Computed values

CuInSn (P4/nmm) by PET-OMat-S (machine-learned potential) => formation energy -0.01 eV/atom
CaTi2O4-type MgAl2O4, -0.5% uniaxial strain along [001] by r2SCAN => static dielectric constant 14.1 [measured: unstrained MgAl2O4 (spinel, Fd-3m): static permittivity = 8.4 (single crystal, 100 Hz to 100 kHz)]
Hf4AuSiC2 (P-6m2, No. 187) by r2SCAN => density 12.55 g/cm³, mean distance to the nearest neighbour 2.426 Å, lattice constant a 3.283 Å, lattice constant c 13.65 Å, mean distance from the Hf site to its 3 nearest neighbours 2.283 Å
ScRhZn2Cd2 (Imm2, No. 44) by HSE06 => formation energy -0.30 eV/atom
ScZrV2Sb2 (I4mm) by r2SCAN => volume 19.4 Å³/atom
MoPt2-type VPt2, +2% biaxial strain in the (001) plane, other dimensions held by HSE06 => lowest optical phonon at the zone centre (negative if imaginary) 99.75 cm⁻¹
AgMg2GaO4 (I-42m, No. 121), +3.38% shear strain between [001] and [100] by r2SCAN => energy relative to the unstrained cell 2.442 meV/atom, shear stress 1.842 GPa
ZrTiGe2O8 (Immm, No. 71) by LDA => volume 10.3 Å³/atom
HgGeSb2 (R-3m, No. 166) by LDA => volume 24.2 Å³/atom
Ba4PtPd (C2/m) by HISS => volume 47.2 Å³/atom
Li3Tl (Fm-3m, No. 225), +1% biaxial strain in the (111) plane, other dimensions held by SCAN => calculated band gap 0.00 eV
Sc3CoAl3Sn2 (P-62m, No. 189) by HSE06 => formation energy -0.59 eV/atom
Sn6Si3Ge (R3m, No. 160), at 6 GPa by PBE0 => calculated smallest direct gap 0.969 eV
PbGeSTe (Cm) by HSE06 => calculated band gap 0.98 eV
SrSbH (R3m, No. 160) by PET-OMat-S (machine-learned potential) => bulk modulus 27 GPa
herzenbergite (SnS) by PBEsol (remark: doubtful: it relaxed to a cell whose proportions differ from the given one's by over 8%) => volume 23.3 Å³/atom [measured: volume = 24.19 Å³/atom (diffraction)]